Computed values

Within r²SCAN, perovskite CrO3Tb (remark: 4f levels left out) is found to have a calculated bandgap of 2.5 eV. Experimentally, it has an optical gap of 3.27 eV (from a Tauc plot for a direct gap, at an unstated temperature, by diffuse reflectance, on a powder).